Calculated properties

| Crystal | Space group | System | experimental value | Method | Remark | Static dielectric constant |
|---|---|---|---|---|---|---|
| NaBeP | P4/nmm, tetragonal | - | - | r²SCAN+D3(BJ)-ATM | - | 11.5 |
| MgCd2S3 | P3m1, trigonal | -1% biaxial strain in the (0001) plane | - | PBEsol | - | 8.4 |
| Rh4Sb3AsSe4 | R3, rhombohedral | - | - | PBEsol | doubtful | 29.2 |
| sphalerite zinc monoselenide | - | +0.75% uniaxial strain along [110] | unstrained ZnSe (F-43m): static permittivity = 9.1 (clamped) | PBEsol | doubtful | 10.4 |
| NaLiCuPS4 | I-4, tetragonal | +1.6% biaxial strain in the (001) plane | - | r²SCAN | - | 8.9 |
| rock-salt magnesium selenide | - | - | - | PBEsol | - | 17.2 |
| SrMgO2 | P4/nmm, tetragonal | - | - | r²SCAN | - | 18.7 |
| cesium dichloroiodate (CsICl2) | R-3m, rhombohedral | - | - | r²SCAN | - | 7.8 |
| RbNaAsH | P3m1, trigonal | - | - | PBEsol | doubtful | 11.0 |
| LN-type zinc tin trioxide | - | - | - | r²SCAN+D3(BJ) | - | 15.3 |
| Sc2SSe2 | C2/m, monoclinic | - | - | PBEsol | doubtful | 25.3 |
| ordered ZnS0.6Se0.2Te0.2 | Imm2, orthorhombic | - | - | PBEsol | doubtful | 10.1 |
| CdPbF6 | R-3 | on the lattice of ZnPbF6 | - | r²SCAN | - | 8.9 |
| Rb2CaMgAs2 | P-4m2, tetragonal | on the lattice of Rb2CaMgSb2 | - | SOGGA | doubtful | 17.0 |
| Ba4Bi3SbO10 | P1 | - | - | r²SCAN | - | 25.6 |
| ordered Hf0.5Ti0.5O2 | I41md, tetragonal | - | Hf0.5Ti0.5O2 (alloy, Pbcn): static permittivity = 33 (293 K, dielectric measurement at 1 kHz) | PBEsol | doubtful: two programs disagree under PBEsol | 226.2 |
| InGaAlBAs3N | P1, triclinic | - | - | PBEsol | doubtful | 19.2 |
| ordered Ta0.25Nb0.75CoSi | P-43m, cubic | - | - | r²SCAN | - | 30.7 |
| CsKLi2Te2 | P4mm | - | - | r²SCAN+D3(BJ) | - | 8.2 |
| Zr3SnO8 | I-42m, tetragonal | - | - | r²SCAN | - | 66.0 |
| zinc orthogermanate (Zn2GeO4) | Imma, orthorhombic | - | Zn2GeO4 (R-3): static permittivity = 7.02 (polycrystal, infrared dispersion analysis) | PBEsol | doubtful | 13.0 |
| Na2InSbI6 | R3, rhombohedral | - | - | PBEsol | doubtful | 18.8 |
| LiHfRhGe | F-43m, cubic | - | - | PBEsol | - | 26.9 |
| ordered BeSn0.5Si0.5P2 | I-4, tetragonal | +3% biaxial strain in the (001) plane, other dimensions held | - | PBEsol | doubtful | 12.5 |
| anatase TiO2 | I41/amd | - | static permittivity = 31 (anatase, average over directions) | r²SCAN | - | 46.8 |
| Mg3Hf2TiIr3Ga3 | Imm2, orthorhombic | +3.6% biaxial strain in the (001) plane | - | r²SCAN | - | 36.8 |
| lanthanum lutetium oxide (LaLuO3) | Pmn21, orthorhombic | - | LaLuO3 (perovskite, Pnma): static permittivity = 22 (single crystal) | PBEsol | - | 28.3 |
| magnesium metasilicate post-perovskite | Cmcm, orthorhombic | +1% uniaxial strain along [010] | unstrained MgSiO3 (phase not stated): static permittivity = 6 (ceramic, at 1 MHz) | PBEsol | - | 14.8 |
| strontium metatantalate (SrTa2O6) | C2/m, monoclinic | - | SrTa2O6 (phase not stated): static permittivity = 110 | r²SCAN+D3(BJ) | - | 12.1 |
| CsH2N | Cm, monoclinic | - | - | r²SCAN | - | 16.1 |
| ordered Ga0.4Al0.6As | R3m, rhombohedral | - | - | PBEsol | doubtful | 13.1 |
| mercuric cyanamide (HgCN2) | R-3m, rhombohedral | - | - | PBEsol | doubtful | 20.1 |